First-principles data

In the lab, CdTiO3 (Pnma) shows a band gap of 2.8 eV (powder, diffuse reflectance). Within PBE+U, CdTiO₃ (cadmium metatitanate) (R3c, no. 161) is found to have a calculated band gap Eg of 2.34 eV.

Within MACE-MPA-0 (machine-learned potential), ordered Cd₀.₅Hg₀.₅S (P-4m2, no. 115) (+2% [110] uniaxial strain) is found to have a volume per atom of 26.8 Å^3/atom.

Fe₅Co₂Ni₃ (P2/m, no. 10) was studied in PET-OMat-S (machine-learned potential), where its volume per atom equals 11.2 Å^3/atom.

Within PBE+D3(BJ), HfPtS₂Se₂ (Pm, no. 6) (shear strain of +4.5% between the [010] and [100] directions) is found to have an average distance from each atom to its closest neighbor of 2.477 angstrom, a minimum distance from Se to its nearest neighbors of 2.527 angstrom and a longest Se–neighbour distance in the first coordination sphere of 2.725 angstrom.

TiVO4 (Pmmm) was studied in r2SCAN meta-GGA (remark: doubtful: it includes the strain energy of another functional's geometry), where its ΔHf equals -2.96 eV per atom.

Within DFT (PBE), TaSi₇C₈ (R3m, no. 160) (+1.6% [0001] uniaxial strain) is found to have a volume per atom of 11.1 Å^3/atom.

Within PET-MAD-S 1.6 (machine-learned potential), Hf₂Ta₃C₅ (R-3m, no. 166) (3 GPa) is found to have a volume per atom of 11.5 Å^3/atom.

Measurements on unstrained SnO2 (P42/mnm) find a band gap of 3.5 eV (approximate). SnO₂ (tin(IV) oxide) (P4₂/nmc, no. 137) (lattice fixed to that of ZrO₂) was studied in GW (G0W0 from LDA), where its calculated band gap Eg equals 1.62 eV.

Experiment gives ZnSe (phase not stated) a density of 5.28 g/cm³ (4 K). Within DFT (PBE), ZnSe (P63mc) is found to have a lattice parameter a of 4.053 angstrom, a c-axis length of 33.11 angstrom, a density of 5.087 g/cm^3 and an average distance from each atom to its closest neighbor of 2.482 angstrom.

ZnCo₂Te₄ (Fd-3m, no. 227) was studied in PET-OMat-S (machine-learned potential), where its arithmetic mean of the Voigt and Reuss shear moduli equals 27.85 GPa, its E_Hill equals 72.66 GPa, its C11 equals 91.67 GPa, its C12 equals 46.98 GPa, its C44 equals 32.27 GPa and its Poisson's ratio (Hill) equals 0.304.

CdZn₃S₂Te₂ (Cmm2, no. 35) (under biaxial strain of +2% in the (010) plane) was studied in DFT-LDA, where its calculated Eg^dir equals 0.526 eV.

Sr₂PbSnO₆ (C2/m, no. 12) (lattice fixed to that of Ba₂PbSnO₆) was studied in HSE06@PBE, where its calculated Eg^dir equals 1.404 eV.

Fe₂PtNi (Cmmm, no. 65) (under biaxial strain of +1.5% in the (010) plane) was studied in DFT (PBEsol), where its net spin moment equals 1.61 Bohr magnetons per atom.

Within DFT (PBE), Pb₂Si₃C₂Ge₃ (R3m, no. 160) is found to have a volume per atom of 20.3 Å^3/atom.

Hg₃ZnSeTe₃ (R3m, no. 160) was studied in DFT (PBE), where its volume per atom equals 33.4 Å^3/atom.

Within AM05, Mn6InGaC2 (P4/mmm) is found to have a density of electronic states g(E) within roughly 0.2 eV on either side of the Fermi level of 0.857 states/eV per atom, a spin polarization near the Fermi level of -35.83 % and a largest single-site spin moment (m_max) of 2.519 μB.